Simulation summary

With hybrid DFT (HSE06), we obtain for tetragonal copper nitroprusside (FeCuC₅N₆O) a lattice parameter a of 7.103 Å, a length of lattice vector c of 11.03 Å, a volumetric mass density of 1.668 g/cm3, an average nearest-neighbour interatomic distance of 1.238 Å and a distance from N to its farthest first-shell neighbor of 1.152 Å.

Calculations on BaLuCu₂Ge₂ in No. 164 with PET-OMat-S (machine-learned potential) yield a bulk modulus of 64 GPa.

With Stillinger-Weber (force field), we obtain for ordered Cd₀.₂₅Zn₀.₇₅Se₀.₂₅Te₀.₇₅ in No. 160 an elastic stiffness coefficient c44 of 21.59 GPa, a Hill-averaged Poisson ratio of 0.310, an isotropic aggregate V_P of 3.835 km s⁻¹, a polycrystalline shear wave velocity of 2.012 km s⁻¹ and a θ_D from elastic constants of 220.1 K.

Calculations on NbRhSn in No. 216 (-0.75% uniaxial strain along [111]) with WC yield a calculated E_g of 0.62 eV.

Calculations on Ag₃TeO₄F in No. 215 with optB86b-vdW yield a density of states N(E) averaged over approximately E_F ± 0.2 eV of 0.340 states/eV per atom.

Calculations on ordered In₀.₂₅Ga₀.₇₅P₀.₅Sb₀.₅ in No. 156 with rMS-RPBEl yield a density of states N(E) averaged over approximately E_F ± 0.2 eV of 0.035 states/eV per atom.

With DFT-PBEsol, we obtain for Cs3KLi2P2 in Pm (+3.38% shear strain between [001] and [010]) an energy relative to the unstrained structure of 0.982 meV per atom and a shear stress of 0.288 GPa.

Calculations on InGa₂P₃ in No. 119 (-2.4% biaxial strain in the (001) plane) with DFT (r2SCAN) (remark: without LO-TO splitting) yield a highest Γ-point phonon frequency of 379 cm-1.

Calculations on In₂Ga₃N₄Sb in No. 160 with hybrid DFT (HSE06) yield an E_form of 0.00 eV/atom.

Calculations on MoS3 in Imma (+1% biaxial strain in the (001) plane) with r²SCAN+SOC yield a density of states N(E) averaged over approximately E_F ± 0.2 eV of 0.647 states/eV per atom, an energy relative to the unstrained structure of 2.128 meV per atom and a mean biaxial stress (tension positive) of 1.850 GPa.

With DFT (r2SCAN), we obtain for CaCu₂SiSe₂Te₂ in No. 5 a lowest q = 0 optical phonon frequency ν_opt (minus sign if imaginary) of 38.92 cm-1.

With GW (G0W0 from r²SCAN), we obtain for InGaZnO4 in R3m (at 5 GPa) a calculated smallest direct gap of 3.330 eV. In experiments on InGaZnO4 (R-3m) at ambient pressure, the band gap is 3.27 eV (powder, optical gap).

With DFT (r2SCAN), we obtain for ordered Ag₂GeTe₀.₅S₂.₅ in No. 8 a volumetric mass density of 5.036 g/cm3, an average nearest-neighbour interatomic distance of 2.349 Å, a lattice parameter a of 7.153 Å, a b lattice parameter of 11.91 Å, a length of lattice vector c of 6.700 Å and a lattice parameter β (conventional cell) of 93.01 degrees.

Calculations on 1T-tin diselenide in No. 164 (+2% uniaxial strain along [0001]) with rev-vdW-DF2 yield an energy relative to the unstrained structure of 0.676 meV per atom and a σ_uniaxial (tensile > 0) of 0.437 GPa.

Calculations on ScCuPb in No. 216 with DFT-PBEsol yield a bulk modulus of 85 GPa.

Calculations on Li2O in Fm-3m with hybrid DFT (HSE06) yield a calculated smallest direct gap of 7.193 eV.

Calculations on CaSn₂Se₃ in No. 71 (+0.75% shear strain between [001] and [010]) with DFT-PBEsol yield a calculated E_g of 0.36 eV.

Calculations on LaZr₂Ir₂ in No. 139 (on the lattice of LaTa2Ir2) with WC yield a density of states N(E) averaged over approximately E_F ± 0.2 eV of 0.661 states/eV per atom.

Calculations on NbMo₂Se₂Te₄ in No. 156 with rVV10 yield an E_form of -0.37 eV/atom.

With DFT-PBEsol, we obtain for ordered Sc₀.₂In₀.₆Ga₀.₂N in No. 160 a directionally averaged hole effective mass (harmonic mean) of 0.530 mₑ, a Hill shear modulus of 53.78 GPa, a polycrystalline Young's modulus (Hill) of 143.6 GPa, an elastic stiffness coefficient c11 of 236.0 GPa and an elastic stiffness coefficient c12 of 105.7 GPa.

Calculations on layered hexagonal MgMoN₂ (-2% uniaxial strain along [0001]) with DFT (r2SCAN) yield a lowest q = 0 optical phonon frequency ν_opt (minus sign if imaginary) of 131.5 cm-1, an orientation-averaged phonon thermal conductivity at room temperature of 59.03 W m-1 K-1, a κ_L perpendicular to c at room temperature of 70.25 W m-1 K-1, a lattice thermal conductivity κ_L along c at room temperature of 36.60 W m-1 K-1 and a direction-averaged lattice contribution to the thermal conductivity at room temperature with every element isotopically pure of 73.56 W m-1 K-1.

With MS0, we obtain for Sc3Se2S in Immm (+2% uniaxial strain along [001], other dimensions held) a density of states N(E) averaged over approximately E_F ± 0.2 eV of 0.515 states/eV per atom, an energy relative to the unstrained structure of 2.584 meV per atom and a σ_uniaxial (tensile > 0) of 2.750 GPa.

With DFT-PBEsol, we obtain for Ir₃Ga₂Al in No. 123 (-0.75% biaxial strain in the (001) plane) a calculated E_g of 0.00 eV.

Calculations on InGaAlN3 in P3m1 (+1% uniaxial strain along [0001]) with PET-OMAD-S (machine-learned potential) yield an energy relative to the unstrained structure of 1.177 meV per atom and a σ_uniaxial (tensile > 0) of 3.057 GPa.